When FeCl2 in Fm-3m is calculated with LDA (VWN) (remark: not the ground state; doubtful: it includes the strain energy of another functional's geometry), the relative energy vs. the R-3m polymorph is 404.7 meV/atom.
When GeSiO4 in Cmmm is calculated with B3LYP, the calculated band-gap energy is 5.38 eV.
When GaInBN3 in Cm is calculated with PET-OMAD-S+D3(BJ) (machine-learned potential), the atomic volume is 10.2 Å³ per atom.
When Al2CuAg in P-6m2 ((0001) biaxial strain, ε = -0.5%) is calculated with DFT-PBEsol, the a-axis lattice constant is 2.835 angstrom, the cell parameter along the c axis is 8.413 angstrom, the crystallographic density Dx is 6.389 g cm⁻³, the average nearest-neighbor distance is 2.609 angstrom, the minimum first-shell distance around Ag is 2.782 angstrom and the longest center-to-vertex distance in the Ag coordination polyhedron is 2.835 angstrom.
We ran MACE-MPA-0 (machine-learned potential) on Sr2K5Sb3 in I4/mmm and found that its formation enthalpy is -0.60 eV/atom.
When HfZrO4 in C2/c is calculated with LAK (remark: doubtful: it includes the strain energy of another functional's geometry), the total energy with respect to the Pmmn-ordered phase is -1.177 meV/atom.
We ran DFT-PBE on SnSi7C8 in Pm (remark: without LO-TO splitting) and found that its highest-frequency Γ mode without LO–TO splitting is 896 cm-1.
We ran r²SCAN+D3(BJ) on Pt2TaTe6 in C2/m (at p = 3 GPa) and found that its longest center-to-vertex distance in the Ta coordination polyhedron is 2.785 angstrom and its dilatation ΔV/V is -6.465 %.
When Ga2InN3 in P63mc (+3% strain applied along the [11-20] axis) is calculated with DFT (LDA), the calculated min. direct gap is 0.531 eV.
We ran EAM (force field) on Au and found that its Hill-averaged shear modulus GH is 30.07 GPa, its VRH-averaged elastic modulus E is 84.43 GPa, its C11 is 168.8 GPa, its C12 is 135.3 GPa and its C44 is 44.49 GPa. When it is measured, the shear modulus is 27.5 GPa, the Young's modulus is 77 GPa (293 K), the C11 is 191 GPa (cubic, 298 K), the C12 is 163.8 GPa (single crystal) and the C44 is 42 GPa (fcc, 298 K).
When Pd3Ni5 in I4/mmm (+1% equibiaxial strain in (001), other strain components zero) is calculated with DFT-PBEsol, the magnetic moment is 0.58 μ_B/atom.
We ran DFT-PBE on TiSn3S4Se4 in P3m1 (remark: doubtful: the gap is so narrow that the bands may be inverted) and found that its hole eff. mass (directional harmonic avg.) is 0.189 m_e.
When a 2D sheet of ReWS3Te is calculated with DFT-r2SCAN (remark: doubtful), the E_vac − EF is 4.32 eV.
We ran DFT (LDA) on SnPBr in P3m1 (remark: doubtful: it includes the strain energy of another functional's geometry) and found that its formation enthalpy is -0.28 eV/atom.
We ran DFT-PBEsol on Cu3NaO2 in R-3m (keeping the InCu3O2 lattice) and found that its average nearest-neighbor distance is 1.943 angstrom.
We ran rigid-ion Morse (force field) on Zr2SrBaO6 in R3m (remark: doubtful) and found that its atomic volume is 14.6 Å³ per atom.
We ran DFT-PBEsol on SnSi3O8 in P2/m and found that its calculated band-gap energy is 2.98 eV.
We ran DFT-PBE on Lu2Y2La2O9 in P3m1 (+1.2% strain applied along the [0001] axis) (remark: doubtful) and found that its hole eff. mass (directional harmonic avg.) is 6.904 m_e.
When Th3Ge2 in P4/mbm (-2.25% equibiaxial strain in (001), other strain components zero) is calculated with DFT-PBEsol, the lowest zone-centre optic mode frequency (negative when imaginary) is 61.85 cm-1.
When LiNaS2 in P3m1 ((0001) biaxial strain, ε = +1.5%) is calculated with DFT-PBE, the calculated min. direct gap is 1.229 eV.
When TaAl5 in R-3c (+1.5% uniaxial strain along [0001]) is calculated with DFT-PBEsol, the average Poisson strain is -0.360 %.
We ran CHGNet 0.3.0 (machine-learned potential) on Sn6Mn6Y in P6/mmm and found that its atomic volume is 17.9 Å³ per atom.
When VCrTe4 in P-6m2 is calculated with r²SCAN+rVV10, the largest local magnetic moment (spin contribution) is 2.702 μ_B.
When wurtzite CdSe is calculated with DFT-PBE, the atomic volume is 30.1 Å³ per atom. In experiments on CdSe (P63mc), the volume is 28.05 Å³/atom (diffraction).
When Cu2ClI in P4mm is calculated with r²SCAN+D4, the atomic volume is 22.4 Å³ per atom.
We ran DFT-PBE on NiCoFe2 in P4/mmm ((001) biaxial strain, ε = -1%) and found that its mean density of states in a window of roughly ±0.2 eV centred on EF is 1.210 states/eV per atom, its electron spin polarization in an energy window around EF is -73.63 %, its largest local magnetic moment (spin contribution) is 2.813 μ_B and its strain energy per atom is 0.765 meV/atom.
When Ba2Si3Ge in C222 is calculated with DFT-PBE (remark: doubtful: it includes the strain energy of another functional's geometry), the total energy with respect to the Imm2-ordered phase is -2.196 meV/atom.
We ran DFT-r2SCAN on CuPt2Mo2 in I4mm (keeping the Mo2Ag2Cu lattice) and found that its mean density of states in a window of roughly ±0.2 eV centred on EF is 0.582 states/eV per atom.
We ran SevenNet-0 (machine-learned potential) on TiNbGeSi3 in C2 (-1% uniaxial strain along [100]) and found that its atomic volume is 15.0 Å³ per atom.
When TiZrHf2O8 in C222 is calculated with HSE06+D3(BJ)-ATM, the calculated band-gap energy is 4.61 eV.
We ran vdW-DF-cx on Nb4TiC2N3 in R-3m (at p = 5 GPa) and found that its atomic volume is 10.5 Å³ per atom.
We ran PBE+D3(BJ) on Sn2ReMoS8 in P3m1 ((0001) biaxial strain, ε = -2%) and found that its lattice strain Δd/d0 of the (0001) planes is 0.664 %.